Computed values

Q: What does PET-OMat-S (machine-learned potential) give for RuCoAl (space group Cmcm, #63) (remark: without LO-TO splitting)?
A: The highest optical phonon frequency at Γ is 397 cm⁻¹.

Task: estimate the rVV10 result for TiNbSe₄ (space group P2/m, #10) (remark: without LO-TO splitting).
Answer: highest optical phonon frequency at Γ 288 cm⁻¹

Task: estimate the LDA result for NiAl₄Ga (space group P4/mmm, #123) (on the lattice of NiAl4Si) (remark: without LO-TO splitting).
Answer: highest optical phonon frequency at Γ 351 cm⁻¹

In the lab, PbWO4 (I41/a) shows a highest zone-centre phonon of 906 cm⁻¹ (scheelite, 300 K, Raman scattering).
Task: estimate the PBEsol result for tetragonal lead tungsten oxide (started as I41/a) (remark: without LO-TO splitting).
Answer: highest optical phonon frequency at Γ 899 cm⁻¹

Task: estimate the PBEsol result for Mn2PtSn (space group F-43m) (remark: not the ground state; without LO-TO splitting).
Answer: highest optical phonon frequency at Γ 202 cm⁻¹

Q: What does r²SCAN give for RbKF₂ (space group R-3m, #166) (remark: without LO-TO splitting)?
A: The highest optical phonon frequency at Γ is 254 cm⁻¹.

Experiment gives Tl3SbS3 (R3m) a highest zone-centre phonon of 326 cm⁻¹ (powder, 77 K, infrared absorption).
Task: estimate the r²SCAN result for Tl₃SbS₃ (space group Cm, #8) (remark: without LO-TO splitting).
Answer: highest optical phonon frequency at Γ 291 cm⁻¹

Task: estimate the r²SCAN result for Cd₂Zn₂S₃Te (space group P3m1, #156) (on the lattice of Mg2Zn2S3Te) (remark: without LO-TO splitting).
Answer: highest optical phonon frequency at Γ 344 cm⁻¹

Q: What does HSE03 give for Y₃Co₂Ga (space group P4/mmm, #123) (-2.25% biaxial strain in the (001) plane) (remark: without LO-TO splitting)?
A: The highest optical phonon frequency at Γ is 187 cm⁻¹.

Q: What does GFN1-xTB (tight binding) give for Ga₄As₃Sb (space group R3m, #160) (remark: without LO-TO splitting)?
A: The highest optical phonon frequency at Γ is 240 cm⁻¹.

Task: estimate the PBEsol result for LaFeMnSi₂ (space group I-4m2, #119) (remark: without LO-TO splitting).
Answer: highest optical phonon frequency at Γ 405 cm⁻¹

Q: What does PET-OMat-S (machine-learned potential) give for Ca₄N₂ClI (space group P-6m2, #187) (-3% uniaxial strain along [11-20], other dimensions held) (remark: without LO-TO splitting)?
A: The highest optical phonon frequency at Γ is 491 cm⁻¹.

Task: estimate the HSE12+SOC result for CdZn₃S₄ (space group P-4m2, #115) (remark: without LO-TO splitting).
Answer: highest optical phonon frequency at Γ 332 cm⁻¹

Task: estimate the PET-OMAD-S (machine-learned potential) result for rhombohedral BiAlO3 (space group R3c) (remark: without LO-TO splitting).
Answer: highest optical phonon frequency at Γ 713 cm⁻¹

Q: What does PBEsol give for MgPbCdZnTe₄ (space group P2/m, #10) (on the lattice of MgPbCdSnTe4) (remark: without LO-TO splitting)?
A: The highest optical phonon frequency at Γ is 235 cm⁻¹.

Task: estimate the r²SCAN result for Pb₂BiInS₅ (space group Cmc2₁, #36) (on the lattice of Ba2BiInS5) (remark: without LO-TO splitting).
Answer: highest optical phonon frequency at Γ 333 cm⁻¹

Q: What does PBEsol give for BaY2S2Se2 (space group Cccm) (on the lattice of BaIn2S2Se2) (remark: without LO-TO splitting)?
A: The highest optical phonon frequency at Γ is 362 cm⁻¹.

Q: What does PBEsol give for CaCdCu₄O₆ (space group Pmm2, #25) (remark: without LO-TO splitting)?
A: The highest optical phonon frequency at Γ is 611 cm⁻¹.

Q: What does r²SCAN give for Ni₂Ga₂Pb (space group P-3m1, #164) (remark: without LO-TO splitting)?
A: The highest optical phonon frequency at Γ is 258 cm⁻¹.

Task: estimate the r2SCAN+D4 result for CsCl₂ (space group I4/mmm, #139) (remark: without LO-TO splitting).
Answer: highest optical phonon frequency at Γ 339 cm⁻¹

Task: estimate the SevenNet-l3i5 (machine-learned potential) result for aluminium orthovanadate (space group P2/c, #13) (remark: without LO-TO splitting).
Answer: highest optical phonon frequency at Γ 768 cm⁻¹

Q: What does r²SCAN give for Hf₂WPd (space group P4/mmm, #123) (+1.5% uniaxial strain along [110]) (remark: without LO-TO splitting)?
A: The highest optical phonon frequency at Γ is 168 cm⁻¹.

Q: What does PBEsol give for Zn₃CdSe₄ (space group Amm2, #38) (remark: without LO-TO splitting)?
A: The highest optical phonon frequency at Γ is 227 cm⁻¹.

Task: estimate the HSE06 result for Cd₄Bi (space group P-3m1, #164) (remark: without LO-TO splitting).
Answer: highest optical phonon frequency at Γ 128 cm⁻¹

Q: What does PBEsol give for BaAu4ZnIn (space group I-4m2) (remark: without LO-TO splitting)?
A: The highest optical phonon frequency at Γ is 182 cm⁻¹.

Q: What does PBEsol give for SrCa₂AuN (space group P4/mmm, #123) (remark: without LO-TO splitting)?
A: The highest optical phonon frequency at Γ is 318 cm⁻¹.

Task: estimate the HSE06 result for TaNb₂Cr₂Mo (space group Cmmm, #65) (-1.2% biaxial strain in the (010) plane) (remark: without LO-TO splitting).
Answer: highest optical phonon frequency at Γ 290 cm⁻¹

Q: What does PBEsol give for ZrTa2Rh9 (space group P-3m1) (-1% uniaxial strain along [11-20]) (remark: without LO-TO splitting)?
A: The highest optical phonon frequency at Γ is 259 cm⁻¹.

Q: What does WC give for AuIn (space group P6₃/mmc, #194) (remark: without LO-TO splitting)?
A: The highest optical phonon frequency at Γ is 163 cm⁻¹.

Task: estimate the PET-OMat-S (machine-learned potential) result for Ta2VN3 (space group Ima2) (remark: without LO-TO splitting).
Answer: highest optical phonon frequency at Γ 704 cm⁻¹

Q: What does HSE06 give for AlNb₄ (space group C2/m, #12) (remark: without LO-TO splitting)?
A: The highest optical phonon frequency at Γ is 280 cm⁻¹.

Task: estimate the PBEsol result for HfPd₆Zn (space group P4/mmm, #123) (remark: without LO-TO splitting).
Answer: highest optical phonon frequency at Γ 216 cm⁻¹